Calculated properties

- MgLa2Zn4In3 (space group C222), Pb substituting for In (4-fold site), 1 in 9: PBEsol N(E) within ~0.4 eV of E_F 0.371 states/eV per atom
- Zr6CoSi2 (space group P31m), Zn on the Co site, substitution level 1/6: r2SCAN+rVV10 N(E) within ~0.4 eV of E_F 0.962 states/eV per atom
- HfGaS (space group P4/nmm), neutral Ga vacancy defect, supercell size: 24 atoms, reference: pure elements: r²SCAN energy of formation 1.46 eV
- SrAgCrTe3 (space group P2_1/m), (001) slab, d_slab = 9.4 Å: BEEF-vdW (remark: doubtful) work function Φ 5.26 eV
- Cs2Mn3Se4 (space group Ibam), neutral native Mn interstitial, 36 atoms/cell: r²SCAN (remark: not the ground state) greatest distance moved by any host atom 0.179 Å
- Ti3Rh2In3 (space group P-62m), neutral Rh antisite on the Ti site, 24 atoms/cell: HSE06 N(E) within ~0.4 eV of E_F 0.465 states/eV per atom
- Al3VO6 (space group Cm): PBEsol E_form -2.86 eV/atom
- Ti2Sn (space group Pnma), (001) slab, d_slab = 12.8 Å: r²SCAN work function Φ 3.42 eV
- tetragonal Heusler FeRh2Sn, (100) slab, d_slab = 8.2 Å: HSE06 magnetic moment per atom 1.11 μB per atom
- KGaPo2 (space group I4/mcm), (101) slab, d_slab = 8.2 Å: HSE12 calculated VBM–CBM gap 1.93 eV
- CmCl3 (space group P6_3/m): PBEsol+U magnetic moment per atom 1.75 μB per atom
- MnAsSe4 (space group C2/m), nanosheet, 1 monolayer: r2SCAN+rVV10 N(E) within ~0.2 eV of E_F 0.324 states/eV per atom, spin polarisation in the vicinity of the Fermi level 1.61 %, largest atomic spin magnetic moment 3.209 Bohr magnetons
- TaW2MoSe8 (space group P-6m2), neutral Se vacancy defect (site 1 of 4), supercell size: 36 atoms, reference: pure elements: HSE06 (remark: doubtful: it includes the strain energy of another functional's geometry) energy of formation 3.25 eV
- La4SnSe3 (space group I4/mmm): PET-MAD-S 1.6 (machine-learned potential) (remark: without LO-TO splitting) maximum zone-center phonon frequency (no LO-TO splitting) 149 cm⁻¹
- Al5P2AsSb2 (space group Imm2), neutral As antisite on the P site, 70 atoms/cell: HSE06 mean outward relaxation of the nearest neighbours around the defect 0.067 Å, greatest distance moved by any host atom 0.075 Å
- MnFe3Co (space group Imm2), (010) slab, d_slab = 5.2 Å: r²SCAN work function Φ 4.79 eV
- Al8Si (space group I4/mmm), (101) slab, d_slab = 14.4 Å: r2SCAN+rVV10 surface formation energy 1.25 J m-2
- Ti3VGe4Si4 (space group C2), neutral H interstitial, supercell size: 36 atoms, reference: pure elements: r²SCAN energy of formation 0.63 eV
- TaWSe4 (space group Pmma), sheet, 1 layer: rVV10 work function Φ 5.42 eV
- VHf2NbC4 (space group C2/m), (010) slab, d_slab = 4.7 Å: MACE-MPA-0 (machine-learned potential) surface formation energy 2.86 J m-2
- Nb4SnC2S (space group P-6m2), neutral C antisite on the S site, supercell size: 32 atoms, reference: pure elements: PET-OMAD-S (machine-learned potential) energy of formation 2.01 eV
- Cu2PdSiTe4 (space group I-42m), neutral Si vacancy, 32-atom cell: vdW-DF-cx N(E) within ~0.4 eV of E_F 0.627 states/eV per atom
- Au3Ag2Bi3 (space group P6_3/mcm), In on the Ag site, substitution level 1/8: r2SCAN-L N(E) within ~0.4 eV of E_F 0.378 states/eV per atom
- Fe4RhNi3 (space group Pmma), Ir on the Rh site, substitution level 1/4: r²SCAN (remark: doubtful: the cells may differ in a second way, such as a distortion that only some of them made, so their differences needn't come from the stated change) ⟨d⟩ from the doped site to its 12 NNs 2.576 Å
- Ti2TaSi6 (space group C222), Nb on the Ta site, substitution level 1/4: r²SCAN unit cell dimension a 4.741 Å, b 8.183 Å, cell parameter along the c axis 6.558 Å, ⟨d⟩ from the doped site to its 10 NNs 2.687 Å, volume change per atom 0.117 %
- La3CuSnSe7 (space group P6_3), Br on the Se site (site 1 of 3), substitution level 1/14: LDA (remark: doubtful: the moment doesn't fit the electron count, so bands are partly filled on this k-mesh) net magnetic moment of the simulation cell (spin only) 0.667 Bohr magnetons, largest atomic spin magnetic moment 0.217 Bohr magnetons
- Rb2O, (10-10) film, about 14 Å thick, with Cs for the outermost Rb: HSE06 calculated E_g (direct) 1.142 eV
- Ba5RhAu2 (space group Pbam): HSE06 (remark: doubtful: it includes the strain energy of another functional's geometry) E_form -0.48 eV/atom
- anticotunnite Mg2Si, (001) slab, d_slab = 12.0 Å: EV93 work function Φ 3.26 eV
- Cs2SnCl2I2 (space group I4/mmm), neutral Sn-on-I antisite, 35-atom cell: HSE06 calculated maximum gap around the Fermi energy 1.375 eV, calculated gap between the highest occupied and lowest unoccupied levels 1.375 eV, net magnetic moment of the simulation cell (spin only) 3 Bohr magnetons, largest atomic spin magnetic moment 0.911 Bohr magnetons [experimental value: undoped Cs2SnCl2I2 (I4/mmm): optical gap = 2.62 eV]
- Mg4IrZn (space group I4/m): r²SCAN N(E) within ~0.4 eV of E_F 0.404 states/eV per atom
- BaCuCrTe3 (space group P2_1/m): PBEsol+DMFT long-time d-shell moment in the paramagnet (maximum over sites) 3.441 Bohr magnetons, highest instantaneous on-site magnetic moment of the d electrons 3.628 Bohr magnetons